Calculated properties

crystal & space group & system & method & remark & result & measured \\
\hline
Co$_{6}$Eu$_{6}$P$_{17}$ & I-43m & - & PBE+U & - & total magnetic moment per atom 1.42 Bohr magnetons per atom & - \\
As$_{2}$FeAlO$_{6}$ & R3m & - & PBEsol & - & ρ 4.514 g/cm³; mean nearest-neighbour (NN) spacing 1.848 angstrom; a 5.421 angstrom; lattice parameter c 14.25 angstrom; average distance from the As site to its 6 nearest neighbors 2.364 angstrom & - \\
Al$_{5}$InP$_{6}$ & P3m1 & - & rev-vdW-DF2 & - & calculated energy gap 1.38 eV & - \\
Li2AlInI6 & Fm-3m & - & PBE & - & calculated smallest direct gap 1.480 eV & - \\
AlN & - & sheet, in-plane ε$_{xx}$ = ε$_{yy}$ = -1.6% & HSE06 & - & calculated smallest direct gap 4.911 eV & - \\
SnTiSr$_{2}$O$_{6}$ & I4/m & - & HSE06 & - & calculated energy gap 4.39 eV & - \\
SiC$_{3}$ & Imm2 & uniaxial strain ε = +2% along [100] & PBEsol & - & m$_{h}$* (harmonic average over directions) 0.530 m_0; E$_{strain}$ 5.994 meV/atom; uniaxial tensile stress (negative in compression) 11.85 GPa & - \\
La$_{2}$MgO$_{4}$ & I4/mmm & +1.6% (001) biaxial strain & PBE & - & cell volume per atom 14.2 Å3/atom & - \\
SnCu$_{3}$CdSiO$_{8}$ & R3m & -3% (0001) biaxial strain & HSE06 & - & total magnetic moment per atom 0.21 Bohr magnetons per atom & - \\
Fe2Co3Ga & P4/mmm & +1.5% biaxial strain in the (100) plane & PBEsol & - & calculated energy gap 0.00 eV & - \\
Ge$_{2}$In$_{2}$O$_{5}$ & P-3m1 & - & PBE & doubtful: the gap is so narrow that the bands may be inverted & CBM effective mass 0.18 m_0 & - \\
Zr2S3Se & - & sheet, +0.8% biaxial strain in its plane & r2SCAN & - & ionization potential (IP) 7.01 eV & - \\
cotunnite HfO$_{2}$ & Pnma & -2% (010) biaxial strain & MACE-MPA-0+D3(BJ) (machine-learned potential) & - & cell volume per atom 9.7 Å3/atom & unstrained HfO2 (P21/c): volume = 11.53 Å³/atom (diffraction) \\
AuKO$_{2}$ & Cmcm & uniaxial strain ε = +2% along [001] & PBE & doubtful & m$_{h}$* (harmonic average over directions) 2.251 m_0; E$_{strain}$ 3.899 meV/atom & - \\
chalcopyrite CdGeAs$_{2}$ & I-42d & +0.75% (001) biaxial strain & PBEsol & - & E$_{strain}$ 0.636 meV/atom; mean in-plane stress (negative in compression) 0.576 GPa & - \\
MoW$_{3}$Se$_{8}$ & P-6m2 & -1% (0001) biaxial strain & PBE+D3(BJ) & - & calculated energy gap 0.83 eV & - \\